First-principles data

[r²SCAN] F2HNa (I4/mcm, #140): effective mass of conduction electrons within the a–b plane = 0.58 m_e, electron m* (∥ c) = 0.56 m_e
[r²SCAN] As2CuPdSr (P4/nmm, #129): arsenic 4p occupation number per atom = 4.0, mean energy of the filled arsenic 4p states measured from the Fermi level = -3.43 eV
[r²SCAN] Cu2P4Sr (Fddd, #70): enthalpy of formation = -0.5 eV atom⁻¹
[r2SCAN+U] β-AsLiO5V: calculated band gap = 1.9 eV
[r²SCAN] Ca3PdZn3 (C2/m, #12): calculated band gap = 0.0 eV
[HSE] Er2Ti2O5S2 (I4/mmm) (remark: 4f levels left out): calculated direct band gap = 1.82 eV [measured: band gap = 1.94 eV]
[r²SCAN] In3NbRh4 (I4/mmm, #139): unscreened Drude ħω_p = 2.50 eV, minimum principal-axis bare plasma energy ħω_p,min = 2.28 eV, lowest-energy plasmon = 13.06 eV, αs (opaque sample) = 45 %, luminous transmittance T_lum for a 10 nm thin film = 15 %, spectral width of the indefinite-permittivity range = 0.00 eV
[r²SCAN] Al3V2 (P4/m, #83): lightness in the CIE L*a*b* color space = 75, CIELAB a* = 2, b* coordinate in CIELAB colour space = 3, CIELAB chroma = 3